DFT results

Task: estimate the r2SCAN+rVV10 result for Bi₂Au₂SrCs₂ (I4₁/amd, tetragonal).
Answer: volume 39 Å³/atom

Q: What does r²SCAN give for Pd3Sb (I4/mmm)?
A: The volume is 16 Å³/atom.

As measured, ZrSb2 (Pnnm) has a volume of 24.13 Å³/atom (diffraction).
Q: What does r2SCAN+rVV10 give for ZrSb2 (Pnnm)?
A: The volume is 24 Å³/atom.

Task: estimate the r²SCAN result for Ge2ReO6 (P-31m).
Answer: volume 10 Å³/atom